DFT results

Q: What does r2SCAN give for ordered PbTe0.5S0.5 in Fmmm, No. 69?
A: The mean atomic volume is 29.2 Å3/atom.

Q: What does PBE give for Pb3HfTi2O9 in P-3m1, No. 164 ((10-10) plane strained biaxially by -3%, remaining dimensions unchanged)?
A: The average nearest-neighbor distance is 2.098 Å, the shortest Hf–X distance (X in the first shell) is 2.048 Å and the longest Hf–neighbour distance in the first coordination sphere is 2.058 Å.

Task: estimate the PET-OMAD-S (machine-learned potential) result for LiPbI3 in Pm-3m, No. 221.
Answer: lowest Γ-point phonon frequency excluding acoustic modes (imaginary reported as negative) -148.7 1/cm

Q: What does LDA give for BaSrNb2O6 in Fm-3m, No. 225 (under biaxial strain of +1.5% in the (001) plane)?
A: The mean atomic volume is 13.2 Å3/atom.

Task: estimate the PBE+D3(BJ) result for CdMnAsCl in P3m1, No. 156 (at the lattice parameters of CdZnAsCl).
Answer: total magnetic moment per atom 1.25 μB per atom

Q: What does PBE give for MnPt3O8 in C2/m, No. 12 (under biaxial strain of +0.75% in the (001) plane)?
A: The total magnetic moment per atom is 0.25 μB per atom.

Q: What does LDA give for Ge2In2STe4 in Cm, No. 8 (pressurized to 2 GPa)?
A: The N(E) within ~0.2 eV of EF is 0.238 states/eV per atom.

Task: estimate the PET-OMat-S (machine-learned potential) result for ST12 C.
Answer: shear sound speed (polycrystalline) 12.05 km s⁻¹ and θD from the mean sound velocity 2191 K
In the lab, C (cubic, Fd-3m) shows a transverse speed of sound of 12.304 km/s (0 K). In the lab, C (diamond) shows a Debye temperature of 2230 K (low temperature limit).

Task: estimate the PBE result for TaN in P63mc, No. 186.
Answer: mean atomic volume 13.1 Å3/atom
Experiment gives TaN (P6/mmm) a volume of 11.28 Å³/atom (diffraction).

Q: What does r2SCAN+D3(BJ) give for BiSbSe3 in R3m, No. 160?
A: The density is 6.733 g/cm3, the average nearest-neighbor distance is 2.857 Å, the lattice parameter along the a axis is 4.083 Å, the lattice parameter c is 29.08 Å and the average first-shell bond length around the Se site is 2.926 Å.

Task: estimate the revPBE result for MgVPCl in P4/mmm.
Answer: calculated energy band gap 0.00 eV

Task: estimate the TPSS result for ZrHfMoSi6 in P2, No. 3.
Answer: N(E) within ~0.2 eV of EF 0.246 states/eV per atom

Q: What does PBE give for PbCl2 in P42/mnm, No. 136 (remark: without LO-TO splitting)?
A: The highest phonon wavenumber at q = 0 (without LO–TO splitting) is 224 1/cm.

Q: What does PBEsol give for a sheet of In2SeS (+2% biaxial strain in its plane)?
A: The calculated energy band gap is 1.18 eV.

Task: estimate the PBE+U result for GdNi9Zn2 in R-3m, No. 166.
Answer: total magnetic moment per atom 0.34 μB per atom

Q: What does PBEsol give for sinoite (Si2N2O) (under biaxial strain of +1% in the (001) plane)?
A: The mean atomic volume is 12.2 Å3/atom.
Experiment gives unstrained Si2N2O (Cmc21) a volume of 11.81 Å³/atom (diffraction).

Task: estimate the r2SCAN result for Au4N3Br2Cl in C2, No. 5 (remark: doubtful).
Answer: N(E) within ~0.2 eV of EF 0.162 states/eV per atom

Task: estimate the PBE result for CoNiSi2 in Pmn21, No. 31 (under biaxial strain of +1% in the (100) plane).
Answer: mean atomic volume 12.0 Å3/atom

Q: What does LAK give for TaMoS2Se2 in P3m1, No. 156 (strained +2.25% in shear between [1-100] and [11-20])?
A: The N(E) within ~0.2 eV of EF is 0.395 states/eV per atom.

Task: estimate the PBE result for a sheet of HfWTe2Se2.
Answer: average nearest-neighbor distance 2.660 Å, thickness between the outermost atoms 3.512 Å, lattice parameter along the a axis 3.639 Å, lattice parameter b 6.282 Å and average of the 6 shortest interatomic distances from the W site 2.685 Å

Task: estimate the r2SCAN result for β1-NiZn.
Answer: N(E) within ~0.2 eV of EF 0.288 states/eV per atom

Q: What does PBE give for SrCaTa2O6 in I-42m, No. 121 (at the lattice parameters of SrCaRu2O6)?
A: The N(E) within ~0.2 eV of EF is 0.271 states/eV per atom.

Task: estimate the PBE result for δ-AuSn in P63/mmc.
Answer: B0 74 GPa

Q: What does PBEsol give for ordered Ba0.8Sr0.2O in I4/mmm, No. 139 (remark: doubtful)?
A: The conduction-band effective mass is 0.53 m_0.